## TaSnC2 (P3m1), (2+2) SL
WC results
D(E) averaged from about 0.4 eV below to about 0.4 eV above E_F: 0.238 states/eV per atom

## InGaSe2, two-dimensional crystal, bilayer, parallel stacking, Se above a hollow site
r2SCAN+D3(BJ) results
computed band-gap energy: 1.40 eV

## In2BiSbS4 (C2/m)
PBEsol results
average distance from S to its 6 nearest neighbors: 2.891 Å

## Li2BiSbS4 (Pmma), (2+2) SL
PBE results
formation energy: -0.65 eV atom⁻¹

## PbGeZn2O4 (P4mm), 1 + 1 superlattice
rev-vdW-DF2 results
remark: doubtful
directionally averaged hole effective mass (harmonic mean): 0.861 m_e

## Ga2SeS, sheet
r2SCAN+D3(BJ) results
remark: doubtful
electron affinity: 3.53 eV

## CsCl-type cesium bromide (Pm-3m)
r2SCAN+SOC results
volume per atom: 40.4 Å³ per atom

## LaGdPt2Bi2 (P-4m2), (1+1) SL
RPBE results
magnetic moment: 1.17 μ_B/atom

## HfZrSeSTe2 (Pm), (1+1) SL
LDA results
D(E) averaged from about 0.4 eV below to about 0.4 eV above E_F: 0.239 states/eV per atom

## ZrSeTe, two-dimensional crystal, 2L, θ = 180°, Te atop Zr
r2SCAN results
remark: doubtful: the smearing may have much effect on the result
computed band-gap energy: 0.39 eV

## TlGaSeTe, two-dimensional crystal
PBE+D3 results
D(E) averaged from about 0.2 eV below to about 0.2 eV above E_F: 0.093 states/eV per atom

## WMoSe2S2 (P-6m2), (2+2) SL
GFN1-xTB (tight binding) results
computed band-gap energy: 1.35 eV
observed: WMoSe2S2 (alloy, P63/mmc): optical gap 1.74 eV (nanostructure, UV-Vis absorbance)